Computed values

We ran PBEsol on orthorhombic Mo4Pd (space group Fmmm) and found that its minimum optical phonon frequency ω_min at the Γ point (imaginary modes negative) is -74.34 cm⁻¹.
We ran MACE-MPA-0 (machine-learned potential) on orthorhombic Ba2SnGe (space group Amm2) (+2.25% biaxial strain in the (001) plane) and found that its ΔE vs. the undeformed cell is 7.577 meV/atom and its average of the two in-plane principal stresses (tension taken as positive) is 1.431 GPa.
We ran PBEsol on orthorhombic AuAlO2 (space group Pna2_1) and found that its polycrystalline transverse sound velocity is 2.131 km/s and its ΘD (elastic) is 282.9 K.
We ran r2SCAN on tetragonal WPt2Cu (space group P4/mmm) (-1.5% biaxial strain in the (100) plane) and found that its DOS near EF (about ±0.2 eV) is 0.420 states/eV per atom, its average band velocity magnitude at EF is 5.750 10⁵ m/s, its ΔE vs. the undeformed cell is 9.081 meV/atom and its average of the two in-plane principal stresses (tension taken as positive) is -6.979 GPa.
When monoclinic WTaGeSi3 (space group Cm) is calculated with PBEsol, the incompressibility is 202 GPa.
We ran HLE17 on monoclinic SrV2O6 (strontium metavanadate) (space group C2/m) (at 6 GPa) and found that its theoretical smallest direct gap is 2.503 eV.
We ran HSE06+D3(BJ) on trigonal Ti3S2Se4 (space group P3m1) (+0.5% biaxial strain in the (0001) plane) and found that its theoretical VBM–CBM gap is 0.00 eV.
When hexagonal SrCuP (space group P-6m2) is calculated with r2SCAN, the incompressibility is 72 GPa.
We ran PBEsol on In3GaP3As (space group Amm2) (+3% biaxial strain in the (001) plane) and found that its ΔE vs. the undeformed cell is 12.13 meV/atom and its average of the two in-plane principal stresses (tension taken as positive) is 2.545 GPa.
We ran PET-OMat-S (machine-learned potential) on CoFe7 (space group Fm-3m) and found that its minimum optical phonon frequency ω_min at the Γ point (imaginary modes negative) is 121.5 cm⁻¹.
We ran PBEsol on B3As2Sb (space group P3m1) and found that its GH is 107.6 GPa, its Hill-averaged Young's modulus is 251.0 GPa, its elastic constant C11 is 277.1 GPa, its elastic constant C12 is 53.21 GPa and its elastic constant C13 is 41.06 GPa.
We ran r2SCAN on orthorhombic HfRu2TiO8 (space group Cmmm) (remark: without LO-TO splitting) and found that its highest-frequency Γ mode without LO–TO splitting is 783 cm⁻¹.
We ran PBEsol on Zn2SeTe (space group P3m1) and found that its atomic volume is 25.1 Å³/atom.
We ran PBEsol+DMFT on tetragonal BaRhGeSi2 (space group I4mm) and found that its largest long-lived d-shell local moment in the paramagnetic state is 0.031 Bohr magnetons, its instantaneous d-shell moment (maximum over sites) is 1.114 Bohr magnetons and its quasiparticle mass renormalisation is 1.024.
When orthorhombic Mg3CdO4 (space group Pmmm) is calculated with r2SCAN, the ΔEf is -2.50 eV per atom.
We ran LAK on B3Al3P2Sb4 (space group P3m1) (remark: doubtful: it includes the strain energy of another functional's geometry) and found that its ΔEf is 0.33 eV per atom.
When triclinic CaAl2Ga2O7 (space group P-1) is calculated with SevenNet-0 (machine-learned potential), the incompressibility is 105 GPa.
We ran r2SCAN on GaAl2N3 (space group Imm2) and found that its mass density is 4.272 g/cc, its mean nearest-neighbor separation is 1.897 angstrom, its a is 3.121 angstrom, its b is 9.361 angstrom, its c-axis length is 4.409 angstrom and its mean Ga-site bond distance (CN = 4) is 1.951 angstrom.
We ran r2SCAN+D3(BJ) on tetragonal RhSn2 (space group I4/mcm) (-1% biaxial strain in the (001) plane) and found that its DOS near EF (about ±0.2 eV) is 0.372 states/eV per atom, its ΔE vs. the undeformed cell is 3.076 meV/atom and its average of the two in-plane principal stresses (tension taken as positive) is -2.531 GPa.
We ran HSE12s on trigonal Pt7Ni2 (space group P-31m) (+0.8% biaxial strain in the (11-20) plane) and found that its theoretical VBM–CBM gap is 0.00 eV.
When monoclinic Zn3Ag5Al4 (space group Cm) is calculated with PBEsol, the mass density is 7.507 g/cc, the mean nearest-neighbor separation is 2.726 angstrom, the a is 9.579 angstrom, the b is 9.373 angstrom, the c-axis length is 4.797 angstrom and the β (conventional cell) is 120.0 deg.
In experiments on unstrained Mn3N2 (I4/mmm), the ordered moment is 3.4 μB (for Mn, 11 K, neutron powder diffraction). We ran optB86b-vdW on eta-trimanganese dinitride (-2.4% uniaxial strain along [001]) and found that its DOS near EF (about ±0.4 eV) is 0.667 states/eV per atom, its largest atomic spin magnetic moment is 2.593 Bohr magnetons, its ΔE vs. the undeformed cell is 6.707 meV/atom and its axial stress under uniaxial loading (tensile positive) is -9.647 GPa.
We ran PBEsol on HSE06 bands + SOC on YScInN3 (space group I4mm) (remark: doubtful) and found that its μh in the basal plane at 300 K is 136.3 cm²/(V s), its hole mobility along the c axis at 300 K is 18.52 cm²/(V s), its μh (strain-plane average, 300 K) is 136.3 cm²/(V s) and its component of the hole mobility tensor normal to the strained plane at 300 K is 18.52 cm²/(V s).
We ran r2SCAN+SOC on tetragonal AgZn3 (space group I4/mmm) and found that its atomic volume is 14.8 Å³/atom.
Experiment gives GeI2 (P-3m1) a = 4.245 Å (CdI2 type). We ran r2SCAN+rVV10 on CdI2-type germanium(II) iodide and found that its a is 4.224 angstrom, its c-axis length is 6.893 angstrom, its mass density is 5.091 g/cc, its mean nearest-neighbor separation is 3.000 angstrom, its shortest Ge nearest-neighbour distance is 3.000 angstrom and its maximum distance from Ge to its first-shell neighbors is 3.000 angstrom.
We ran r2SCAN on hexagonal Sc7Ti (space group P-6m2) and found that its longitudinal sound velocity vl (polycrystalline) is 5.639 km/s, its polycrystalline transverse sound velocity is 3.100 km/s and its ΘD (elastic) is 357.7 K.
We ran PBEsol on orthorhombic Al6P5As (space group C222) (+1.6% uniaxial strain along [010]) (remark: without LO-TO splitting) and found that its highest-frequency Γ mode without LO–TO splitting is 444 cm⁻¹.
We ran PET-OMAD-S (machine-learned potential) on MgGeN2 (space group R-3m) (+1% uniaxial strain along [11-20], other dimensions held) and found that its ΔE vs. the undeformed cell is 1.338 meV/atom and its axial stress under uniaxial loading (tensile positive) is 4.416 GPa.
When Pt5In (space group P-62m) is calculated with HSE06, the minimum optical phonon frequency ω_min at the Γ point (imaginary modes negative) is 47.10 cm⁻¹.
We ran HSE06 on cubic CdHg3S4 (space group P-43m) (on the lattice of MgHg3S4) and found that its theoretical smallest direct gap is 0.835 eV.
We ran rSCAN on trigonal BaMg2PAs (space group P3m1) (remark: doubtful: it includes the strain energy of another functional's geometry) and found that its ΔEf is -1.13 eV per atom.
When orthorhombic MgCdSTe (space group Pmm2) is calculated with revPBE0, the theoretical smallest direct gap is 2.677 eV.